Compound	Symmetry	Theory	Remark	Result	expt.
hexagonal MnIr₃	P6₃/mmc	DFT (r2SCAN)	-	largest atomic moment 3.33 μB; magnetisation 0.00 T; size of the spin polarisation at Fermi level 0.00 %; lead of parallel spins over the best other order -98 meV per magnetic atom	-
triclinic Zn₂V₄O₉	P1	r2SCAN+U+rVV10	-	largest atomic moment 1.41 μB; magnetisation 0.47 T; lead of parallel spins over the best other order 5 meV per magnetic atom	-
monoclinic MnBO₃	C2/c	DFT (r2SCAN)	-	largest atomic moment 3.27 μB; magnetisation 0.00 T; lead of parallel spins over the best other order -2 meV per magnetic atom	-
fayalite (iron(II) orthosilicate)	-	r2SCAN+rVV10	-	largest atomic moment 3.41 μB; magnetisation 0.00 T; lead of parallel spins over the best other order -25 meV per magnetic atom	ordered moment = 3.88 μB (fayalite, for Fe, 10 K, M1 site, canted, neutron diffraction)
monoclinic Pr₂Tb₂ScSi₄	P2₁/c	DFT (r2SCAN)	4f moments left out; the magnetic order is undecided	largest atomic moment 0.16 μB; magnetisation 0.05 T; size of the spin polarisation at Fermi level 28 %; lead of parallel spins over the best other order 0.4 meV per magnetic atom	-
Mn(IO3)2	P21	hybrid DFT (HSE06)	-	largest atomic moment 4.25 μB; magnetisation 0.00 T; lead of parallel spins over the best other order -3 meV per magnetic atom	ordered moment = 4.26 μB (for Mn, 1.6 K, neutron powder diffraction)
antiperovskite Fe₃RhN	Pm-3m	DFT (r2SCAN)	-	largest atomic moment 2.74 μB; magnetisation 1.99 T; size of the spin polarisation at Fermi level 78 %; lead of parallel spins over the best other order 112 meV per magnetic atom	net moment = 1.66 μB/atom (from the saturation magnetisation)
orthorhombic Y₅Tl₂Bi₂	Cmce	r2SCAN+rVV10	the magnetic order is undecided	largest atomic moment 0.13 μB; magnetisation 0.04 T; size of the spin polarisation at Fermi level 78 %	-
cubic Hf₄RuCu	F-43m	DFT (r2SCAN)	-	largest atomic moment 0.08 μB; magnetisation 0.04 T; size of the spin polarisation at Fermi level 9 %	-
orthorhombic Ce₂Sn₅	Cmmm	r2SCAN+rVV10	the magnetic order is undecided	largest atomic moment 0.97 μB; magnetisation 0.00 T; size of the spin polarisation at Fermi level 0.00 %; lead of parallel spins over the best other order -2 meV per magnetic atom	-
Ag2CoO5	C2/c	DFT (r2SCAN)	-	largest atomic moment 0.85 μB; magnetisation 0.00 T; size of the spin polarisation at Fermi level 0.00 %; lead of parallel spins over the best other order -41 meV per magnetic atom	-
orthorhombic MoMnB₂	Amm2	DFT (r2SCAN)	-	largest atomic moment 2.66 μB; magnetisation 0.00 T; size of the spin polarisation at Fermi level 0.00 %; lead of parallel spins over the best other order -45 meV per magnetic atom	-
tetragonal LiMg₂₄Ni₇O₃₂	P4/mmm	DFT (r2SCAN)	-	largest atomic moment 1.57 μB; magnetisation 0.02 T; lead of parallel spins over the best other order -130 meV per magnetic atom	-
La5Au2As	Pbam	r2SCAN+rVV10	-	largest atomic moment 0.13 μB; magnetisation 0.00 T; size of the spin polarisation at Fermi level 0.00 %	-
L21 Cu₂MnIn	-	DFT (r2SCAN)	-	largest atomic moment 3.98 μB; magnetisation 0.80 T; size of the spin polarisation at Fermi level 23 %; lead of parallel spins over the best other order 53 meV per magnetic atom	saturation magnetisation = 0.77 T (0 K)
cubic Ba₂Ir₃O₉	I23	DFT (r2SCAN)	-	largest atomic moment 0.42 μB; magnetisation 0.00 T; size of the spin polarisation at Fermi level 0.00 %; lead of parallel spins over the best other order -9 meV per magnetic atom	-
tetragonal Ti₂Cu₃	I4/mmm	DFT (r2SCAN)	the magnetic order is undecided	largest atomic moment 0.48 μB; magnetisation 0.00 T; size of the spin polarisation at Fermi level 0.00 %; lead of parallel spins over the best other order -3 meV per magnetic atom	-
triclinic Li₅Fe₃Ti₂O₁₀	P-1	r2SCAN+U	-	largest atomic moment 3.95 μB; lead of parallel spins over the best other order -11 meV per magnetic atom	-
triclinic Ca₅Dy₃Mn₃Ti₅O₂₄	P1	hybrid DFT (HSE06)	4f moments left out	largest atomic moment 3.31 μB; magnetisation 0.31 T	-
Tb5Zn4Tl	P4/mmm	DFT (r2SCAN)	4f moments left out; the magnetic order is undecided	largest atomic moment 0.09 μB; magnetisation 0.01 T; size of the spin polarisation at Fermi level 5 %; lead of parallel spins over the best other order 4 meV per magnetic atom	-
Cu8Sn3MoSe4S8	Cm	DFT (r2SCAN)	the magnetic order is undecided	largest atomic moment 1.13 μB; magnetisation 0.05 T; lead of parallel spins over the best other order -8 meV per magnetic atom	-
monoclinic Cd₁₁Zn₄TaTe₁₆	Cm	r2SCAN+rVV10	the magnetic order is undecided	largest atomic moment 1.48 μB; magnetisation 0.03 T; lead of parallel spins over the best other order 0.0 meV per magnetic atom	-
cubic CaMo₂O₄	Fd-3m	r2SCAN+U	-	largest atomic moment 1.77 μB; magnetisation 0.00 T; lead of parallel spins over the best other order -81 meV per magnetic atom	-
cubic V₁₂RhGe₃	Fm-3	DFT (r2SCAN)	the magnetic order is undecided	largest atomic moment 0.26 μB; magnetisation 0.00 T; size of the spin polarisation at Fermi level 0.00 %; lead of parallel spins over the best other order 0.0 meV per magnetic atom	-